DFT results

Al2B2Fe3 (100) (space group No. 65) (film thickness 7.2 Å) was studied in r²SCAN (remark: doubtful), where its surface energy σ equals 2.64 J m-2.
Within r²SCAN, Ca2Pd6Sb (space group No. 12) is found to have a density of electronic states g(E) within roughly 0.2 eV on either side of the Fermi level of 0.457 states/eV per atom.
Within r2SCAN+rVV10+SOC, Ba at the Cs position (BaCs) (site 2 of 2) in Cs2GeSe4 (space group No. 12) (1-in-12 replacement) (remark: doubtful: it includes the strain energy of another functional's geometry) is found to have a substitutional energy of -0.64 eV.
Within PBEsol, a neutral vacant Hf site (VHf) (site 5 of 5) in GaHf12In3 (space group No. 123) (32-atom supercell, referenced to the pure elements) is found to have a defect formation enthalpy ΔHf of 2.27 eV.
A neutral vacant Pd site (VPd) in AlGa8Pd6 (space group No. 148) (supercell size: 30 atoms) was studied in HSE06, where its density of electronic states g(E) within roughly 0.4 eV on either side of the Fermi level equals 0.223 states/eV per atom.
Within MVS, the (010) surface of Pd8AuSn2 (space group Immm) (10.8 Å film) is found to have an E_vac − EF of 4.71 eV.
Within PET-OMAD-S (machine-learned potential), a neutral vacant Ti site (VTi) in Al6Ti (space group No. 12) (Ti-rich environment, 56 atoms per supercell) is found to have a defect formation enthalpy ΔHf of 2.09 eV.
N3Nb2Ta3V (space group No. 8) was studied in LDA, where its density of electronic states g(E) within roughly 0.4 eV on either side of the Fermi level equals 0.467 states/eV per atom.
AuCu6Ga (space group P-6m2) was studied in LDA, where its density of electronic states g(E) within roughly 0.4 eV on either side of the Fermi level equals 0.273 states/eV per atom.
Within PBEsol, Fe substituting for Pd in A15 V3Pd (space group Pm-3n) (1 in 8) is found to have a density of electronic states g(E) within roughly 0.4 eV on either side of the Fermi level of 1.262 states/eV per atom.
Within r²SCAN, Li at the Au position (LiAu) (11-fold site) in Au2CoIn2 (space group No. 156) (1-in-12 replacement) (remark: doubtful: the cells may be in different spin or electronic states, so their differences needn't come from the stated change) is found to have a density of electronic states g(E) within roughly 0.4 eV on either side of the Fermi level of 0.408 states/eV per atom, a spin polarization ratio near the Fermi energy of -34.46 %, a net magnetic moment of the simulation cell (spin only) of 10.78 Bohr magnetons and a maximum atom-resolved spin moment of 1.927 Bohr magnetons.
Within PBEsol, Pd3Se (space group No. 63) is found to have a density of electronic states g(E) within roughly 0.2 eV on either side of the Fermi level of 0.422 states/eV per atom, a polycrystalline shear modulus in the Voigt-Reuss-Hill approximation of 33.25 GPa, a VRH Young's modulus of 92.16 GPa, a Poisson's ratio νH in the Hill approximation of 0.386, a longitudinal sound velocity vl (polycrystalline) of 4.143 km/s and an isotropic aggregate VS of 1.787 km/s.
Within HISS, Au4GeMg5 (101) (space group No. 123) (film thickness 9.5 Å) (remark: doubtful: it includes the strain energy of another functional's geometry) is found to have a surface energy σ of 1.05 J m-2.
Zn at the Cu position (ZnCu) (site 1 of 2) in Cu2Ti (space group No. 194) (1-in-24 replacement) was studied in BEEF-vdW, where its density of electronic states g(E) within roughly 0.4 eV on either side of the Fermi level equals 0.938 states/eV per atom, its spin polarization ratio near the Fermi energy equals 25.27 %, its net magnetic moment of the simulation cell (spin only) equals 18.89 Bohr magnetons and its maximum atom-resolved spin moment equals 1.052 Bohr magnetons.
Within HSE06, KO6RuTe (11-20) (space group No. 149) (film thickness 7.8 Å) (remark: not the ground state) is found to have an ionization energy of 7.10 eV.
Within SevenNet-0 (machine-learned potential), BaPb3Se3S (space group I4/mmm) is found to have a volume of 31.3 Å3/atom.
A neutral vacant N site (VN) (next to 3 Ge) in Ge5N8Zr (space group No. 82) (28-atom supercell, referenced to the pure elements) was studied in r2SCAN+D3(BJ) (remark: doubtful: it includes the strain energy of another functional's geometry), where its defect formation enthalpy ΔHf equals 2.75 eV.
Within r²SCAN, CsFeMo2O8 (space group No. 147) (remark: not the ground state) is found to have a maximum atom-resolved spin moment of 4.081 Bohr magnetons.
Ge at the Sb position (GeSb) in P2SbSr4 (space group No. 122) (1-in-4 replacement) was studied in PBEsol, where its substitutional energy equals 1.41 eV.
BaSrTe2 (110) (space group No. 123) (film thickness 10.2 Å) was studied in rev-vdW-DF2 (remark: doubtful: it includes the strain energy of another functional's geometry), where its surface energy σ equals 0.38 J m-2.
Ba2CaO3 (space group No. 71) was studied in PBEsol, where its polycrystalline shear modulus in the Voigt-Reuss-Hill approximation equals 42.71 GPa, its VRH Young's modulus equals 109.1 GPa, its Poisson's ratio νH in the Hill approximation equals 0.278, its longitudinal sound velocity vl (polycrystalline) equals 5.018 km/s, its isotropic aggregate VS equals 2.784 km/s and its elastic Debye temperature θD equals 350.9 K.
AlCa2Zn3 (010) (space group No. 8) (film thickness 4.5 Å) was studied in r²SCAN, where its average distance from each atom to its closest neighbor equals 2.697 Å, its slab thickness between the outermost nuclei equals 2.413 Å and its shortest interatomic distance equals 2.487 Å.
Within sX-LDA, HHfN (110) (space group No. 216) (film thickness 7.0 Å) is found to have an ionization energy of 5.05 eV.
Within HISS, delafossite CuGaO2 (space group No. 166) is found to have a computed maximum gap around the Fermi energy of 3.467 eV and a computed gap between the highest occupied and lowest unoccupied levels of 3.467 eV. In experiments on it, the band gap is 2.55 eV (powder, optical absorption).
GeNb2Sb2Si (space group No. 115) was studied in r²SCAN, where its density of electronic states g(E) within roughly 0.4 eV on either side of the Fermi level equals 0.216 states/eV per atom.
Within LDA, CrNiP2Sr (100) (space group No. 119) (film thickness 3.8 Å) is found to have a net magnetization of 0.40 μB per atom.
Within optB88-vdW, Ge substituting for Ga (4-fold site) in Ba2Au4AgGa3 (space group P-4m2) (1 in 12) is found to have a density of electronic states g(E) within roughly 0.4 eV on either side of the Fermi level of 0.487 states/eV per atom.
A neutral vacant Al site (VAl) (site 1 of 3) in Al3W (space group No. 25) (Al-rich environment, 32 atoms per supercell) was studied in rev-vdW-DF2 (remark: doubtful: it includes the strain energy of another functional's geometry), where its defect formation enthalpy ΔHf equals 0.98 eV.
Within PBEsol, Fe2PdTi3 (110) (space group No. 123) (film thickness 10.1 Å) is found to have an E_vac − EF of 4.37 eV.
Pb at the Sn position (PbSn) in Ag2MgSn (space group No. 123) (1-in-8 replacement) was studied in r2SCAN+SOC (remark: doubtful: it includes the strain energy of another functional's geometry), where its substitutional energy equals 0.25 eV.
Ti at the Cr position (TiCr) (site 2 of 2) in CrMo2N4W (space group No. 156) (Ti doping level: 16.7%) was studied in PBEsol, where its density of electronic states g(E) within roughly 0.4 eV on either side of the Fermi level equals 0.469 states/eV per atom.
BeP2 (space group No. 15) was studied in r2SCAN+rVV10, where its formation energy equals -0.40 eV atom⁻¹.